Calculations on MnFeCo2Pb2 (space group Pmc21) (on the lattice of MnFeCo2Ge2) with r2SCAN meta-GGA yield a net magnetization of 1.22 μ_B/atom.

Calculations on iridium trioxide (space group R3̄c, No. 167) (-2% (112̄0) biaxial strain) with MACE-MPA-0 (machine-learned potential) yield an atomic volume of 11.1 Å^3/atom.

With optB88-vdW, we obtain for MgHg2ZnTe4 (space group Pmm2) (-3% uniaxial strain along [001]) a ΔE vs. the undeformed cell of 1.851 meV/atom and a uniaxial tensile stress (negative in compression) of -0.524 GPa.

Calculations on carbon ditelluride (space group Pbcn, No. 60) (under 1.5 GPa pressure) with DFT-LDA (remark: without LO-TO splitting) yield a highest optical phonon frequency at Γ of 1079 cm⁻¹.

With SevenNet-l3i5 (machine-learned potential), we obtain for lead(II,IV) oxide (space group Pbam, No. 55) (under 9 GPa pressure) an atomic volume of 15.3 Å^3/atom. When Pb3O4 (P42/mbc) at ambient pressure is measured, the volume is 18.20 Å³/atom (293 K, diffraction).

Calculations on ScTa2Ga4 (space group I4/mmm) with MS-PBEl yield a calculated electronic band gap of 0.00 eV.

Calculations on magnesium aluminum gallium telluride (Mg₂Al₃GaTe₈) (space group C2, No. 5) with r2SCAN meta-GGA yield a calculated electronic band gap of 1.99 eV.

Calculations on Ge₂Sn₂SeTe₃ (space group C2/m, No. 12) with HSE06 hybrid DFT yield a calculated electronic band gap of 0.41 eV.

Calculations on copper zinc germanium selenide (space group C2, No. 5) with r2SCAN meta-GGA yield a theoretical density of 5.536 g/cm^3 and an average distance from each atom to its closest neighbor of 2.406 angstrom. When Cu2ZnGeSe4 (tetragonal) is measured, the density is 5.52 g/cm³ (calculated from X-ray cell).

Calculations on TiCuB (space group R3m) with GGA-PBEsol yield a formation energy per atom of -0.46 eV/atom.

Calculations on Al₈P₃Sb₅ (space group P3m1, No. 156) with BEEF-vdW yield a formation energy per atom of -0.25 eV/atom.

With GGA-PBEsol, we obtain for barium lanthanum tin oxide (BaLa₂SnO₆) (space group P4/mmm, No. 123) a near-Fermi-level density of states (DOS, window half-width ≈ 0.2 eV) of 0.597 states/eV per atom.

With vdW-DF3-opt1, we obtain for cinnabar (mercury sulfide) (space group P3₂21, No. 154) a B0 of 25 GPa. Measurements on HgS (P3221) find a bulk modulus of 19.4 GPa (α (cinnabar), 298 K).

With HSE06 hybrid DFT, we obtain for silver copper chloride (Ag₄CuCl₅) (space group R3m, No. 160) (+0.8% (0001) biaxial strain) a calculated electronic band gap of 2.08 eV.

With r2SCAN meta-GGA, we obtain for the Sc-Pd-Ni compound ScPd₂Ni (space group P4/mmm, No. 123) (AFM, alternating (001) planes) (remark: doubtful: it includes the strain energy of another functional's geometry) a total energy minus that of the run with ferromagnetic starting moments of 17.24 meV per Ni atom.

With GGA-PBEsol, we obtain for the Ag-Pt-In compound AgPtIn₃ (space group P2/m, No. 10) an atomic volume of 20.8 Å^3/atom.

With r2SCAN+D3(BJ), we obtain for copper(II) hexafluorozirconate (space group R3̄, No. 148) a near-Fermi-level density of states (DOS, window half-width ≈ 0.2 eV) of 0.588 states/eV per atom, a near-EF spin polarization of -100 %, a largest atomic spin magnetic moment of 0.807 μB and a total energy with respect to the P3̄ structure of -93.54 meV/atom.

With GGA-PBEsol, we obtain for cesium copper selenide (CsCuSe) (space group P6₃/mmc, No. 194) (constrained to the TlCuSe lattice) an average distance from each atom to its closest neighbor of 2.690 angstrom and a ⟨d⟩ from the Cs site to its 12 NNs of 3.329 angstrom.

Calculations on CaTa2O6 (space group P4/mmm) with r2SCAN meta-GGA yield a formation energy per atom of -3.26 eV/atom.

Calculations on Cr3NiN (space group P-4m2) with HSE06 hybrid DFT (remark: doubtful: it includes the strain energy of another functional's geometry) yield a formation energy per atom of 0.60 eV/atom.

With r2SCAN meta-GGA, we obtain for TaNiGa (space group P-62m) (+2% biaxial strain in the (0001) plane, other dimensions held) an average distance from each atom to its closest neighbor of 2.503 angstrom, a minimum first-shell distance around Ga of 2.427 angstrom and a longest Ga–neighbour distance in the first coordination sphere of 2.470 angstrom.

With PET-MAD-S 1.6 (machine-learned potential), we obtain for copper tin antimonide (CuSnSb₂) (space group I4̄2d, No. 122) (under 3 GPa pressure) an atomic volume of 28.0 Å^3/atom.

Calculations on Hf₃Ta₂Se₉Te (space group P3m1, No. 156) with rVV10 yield an atomic volume of 25.1 Å^3/atom.

Calculations on BiNbO4 (space group I41/a) with GGA-PBEsol (remark: doubtful: two programs disagree under PBEsol) yield a formation energy per atom of -2.21 eV/atom.

With BEEF-vdW, we obtain for niobium aluminum nitride (Nb₂AlN) (space group P6₃/mmc, No. 194) (ε_biax = +2.4% in the (101̄0) plane, all other strains zero) a calculated electronic band gap of 0.00 eV.

Calculations on GaAlPSb (space group P3m1, No. 156) with SCAN yield a calculated electronic band gap of 0.00 eV.

Calculations on cesium copper hafnium selenide (Cs₂Cu₂HfSe₄) (space group C222, No. 21) with vdW-DF3-opt1 yield a calculated electronic band gap of 1.83 eV.

With r2SCAN meta-GGA, we obtain for Mg2Zn5S5Se2 (space group Cm) an effective mass of electrons of 0.20 m₀.

With TASK, we obtain for magnesium mercury lead telluride (MgHg₂Pb₂Te₅) (space group Imm2, No. 44) a calculated smallest direct gap of 1.232 eV.

With BEEF-vdW, we obtain for SiSe (space group Fm-3m) a formation energy per atom of 0.16 eV/atom.

With r2SCAN meta-GGA, we obtain for NaSrPbNbO₆ (space group F4̄3m, No. 216) a formation energy per atom of -2.32 eV/atom.

With HSE06+D3(BJ), we obtain for lanthanum tin bromide (La₂SnBr₂) (space group P3̄m1, No. 164) a formation energy per atom of -1.75 eV/atom.